When tetragonal Ba3Y (space group P4/mmm, No. 123) is calculated with WC (remark: doubtful: it relaxed to a cell whose proportions differ from the given one's by over 8%), the E_form is 0.14 eV atom⁻¹.
We ran vdW-DF-C09 on orthorhombic Sn5Ge4Si (space group Imm2, No. 44) (P = 4 GPa) and found that its electronic DOS in a window of about ±0.2 eV centered on the Fermi energy is 0.066 states/eV per atom.
When orthorhombic KBeN (space group Cmce, No. 64) is calculated with DD-RSH-CAM, the calculated smallest valence-to-conduction band gap at the same k-point is 3.499 eV.
When orthorhombic ScAuC2 (space group Amm2, No. 38) is calculated with DFT-HSE06, the electronic DOS in a window of about ±0.2 eV centered on the Fermi energy is 0.268 states/eV per atom and the mean carrier speed at the Fermi energy is 5.927 10⁵ m/s.
Experimentally, unstrained Li2O (Fm-3m) has an electronic permittivity of 2.68 (infrared reflectivity). Experimentally, unstrained Li2O (cubic, Fm-3m) has a refractive index of 1.644 (at 589 nm, 298 K). When Li2O (space group Pnma) (+2.4% biaxial strain in the (001) plane, other dimensions held) is calculated with DFT-r2SCAN, the lowest q = 0 optical phonon frequency ν_opt (minus sign if imaginary) is 153.1 cm^-1, the mean electronic dielectric constant ε∞ is 2.878 and the n∞ (orientational average) is 1.697.
When rhombohedral In4TeSeS2 (space group R3m, No. 160) is calculated with r2SCAN+D3(BJ), the calculated smallest valence-to-conduction band gap at the same k-point is 0.611 eV.
When rhombohedral Ba3Mn2O8 (barium manganate(V)) (space group R-3m, No. 166) is calculated with LDA+U, the largest atomic spin magnetic moment is 1.746 μB.
When ScInSnAl (space group Pmmm) is calculated with DFT-PBEsol, the E_form is -0.35 eV atom⁻¹.
We ran mBEEF on hexagonal ZrPt6Si4 (space group P-6m2, No. 187) and found that its cell volume per atom is 14.8 Å³/atom.
We ran MACE-MPA-0+D3(BJ) (machine-learned potential) on Cd3Hg2Se2Te3 (space group R3m) and found that its shear modulus (VRH average) is 11.98 GPa, its E_VRH is 32.75 GPa, its C11 is 62.50 GPa, its C12 is 33.37 GPa, its C13 is 27.99 GPa and its C33 is 65.86 GPa.
When tetragonal Ti2WIn (space group P4/mmm, No. 123) is calculated with optB86b-vdW, the E_form is -0.19 eV atom⁻¹.
We ran DFT-r2SCAN on monoclinic MnHgSeTe (space group Cm, No. 8) and found that its bulk modulus B is 44 GPa.
When CaC2-type strontium carbide (+1% biaxial strain parallel to (100), zero out-of-plane strain) is calculated with PBE0, the calculated band gap Eg is 3.66 eV.
We ran DFT-PBEsol on trigonal BaMgZn2Al2 (space group P-3m1, No. 164) and found that its cell volume per atom is 22.2 Å³/atom.
When trigonal VWCN (space group P3m1, No. 156) (+1.6% [11-20] uniaxial strain) is calculated with DFT-HSE06, the calculated band gap Eg is 0.00 eV.
We ran DFT-PBEsol on hexagonal Y2NS (space group P63/mmc, No. 194) (lattice parameters set to Sc2NS values) and found that its ab-plane electron-phonon resistivity at 300 K is 10.28 μΩ·cm, its e-ph resistivity at 300 K (I ∥ c) is 56.02 μΩ·cm, its total EPC strength λ is 0.289 and its average distance an electron travels between collisions at 300 K is 10.67 nm.
We ran DFT-r2SCAN on hexagonal ZrAgAl (space group P-6m2, No. 187) (-1.5% [0001] uniaxial strain) (remark: without LO-TO splitting) and found that its top zone-centre optical mode is 307 cm^-1.
We ran DFT-PBEsol on rutile-type magnesium hydride and found that its calculated band gap Eg is 3.48 eV.
When orthorhombic Li2H4O2BrI (space group Pmm2, No. 25) is calculated with DFT-r2SCAN, the cell volume per atom is 14.2 Å³/atom.
When rhombohedral Ta2MoN3 (space group R32, No. 155) (-1% [0001] uniaxial strain) is calculated with DFT-r2SCAN, the strain averaged over the two transverse directions is 0.246 %.
Measurements on unstrained MgGeO3 (Pbca) find an optical gap of 5.68 eV (polycrystal, 295 K, diffuse reflectance). We ran MVS on post-perovskite magnesium metagermanate (space group Cmcm, No. 63) ((100) biaxial strain, ε = -0.5%) and found that its calculated smallest valence-to-conduction band gap at the same k-point is 4.217 eV.
We ran r2SCAN+rVV10 on trigonal Sn3Ge2S10 (space group P-3m1, No. 164) ((0001) biaxial strain, ε = -1.6%) and found that its perpendicular strain ε⊥ along the (0001) normal is 1.196 %.
We ran DFT-r2SCAN on monoclinic Ca2La4CoNi3 (space group Cm, No. 8) and found that its shortest Ca–neighbor distance in the first coordination shell is 3.351 Å and its distance from Ca to its farthest first-shell neighbor is 3.484 Å.
In the lab, BeSe (F-43m) shows a highest zone-centre phonon of 501 cm⁻¹ (film, Raman scattering). We ran PET-MAD-S 1.6 (machine-learned potential) on tetragonal BeSe (beryllium selenide) (space group P42/mnm, No. 136) (+2% [001] uniaxial strain) (remark: without LO-TO splitting) and found that its top zone-centre optical mode is 555 cm^-1.
We ran MACE-MPA-0 (machine-learned potential) on tetragonal V2Ir3Sn (space group P4/mmm, No. 123) (remark: doubtful: the cell is unstable against strain in DFT) and found that its C11 is 375.9 GPa, its C12 is 133.9 GPa, its C13 is 133.7 GPa, its C33 is 280.4 GPa and its C44 is -5.67 GPa.
We ran SevenNet-0 (machine-learned potential) on orthorhombic Ca2SnS4 (space group Pbam, No. 55) and found that its E_form is -1.37 eV atom⁻¹.
In experiments on unstrained InVO4 (Cmcm), the volume is 13.53 Å³/atom (diffraction). When wolframite-type indium vanadate ((100) biaxial strain, ε = -0.75%) is calculated with DFT-r2SCAN, the cell volume per atom is 10.9 Å³/atom.
When Sc4InC2S (space group P-6m2) is calculated with PET-MAD-S 1.6 (machine-learned potential) (remark: without LO-TO splitting), the top zone-centre optical mode is 559 cm^-1.
When orthorhombic MgRuZn (space group Imma, No. 74) is calculated with DFT-PBEsol, the cell volume per atom is 15.5 Å³/atom.
We ran DFT (LDA) on hexagonal MgZnO2 (space group P-6m2, No. 187) ((10-10) biaxial strain, ε = +1%) and found that its elastic strain energy is 1.119 meV atom⁻¹ and its mean in-plane normal stress in the tension-positive convention is 1.777 GPa.
We ran DFT (LDA) on rhombohedral Si9C (space group R3m, No. 160) and found that its electronic DOS in a window of about ±0.2 eV centered on the Fermi energy is 0.079 states/eV per atom.
When monoclinic KAgAcScSe4 (space group P2/m, No. 10) is calculated with DFT-PBEsol, the Debye temperature (elastic) is 202.4 K.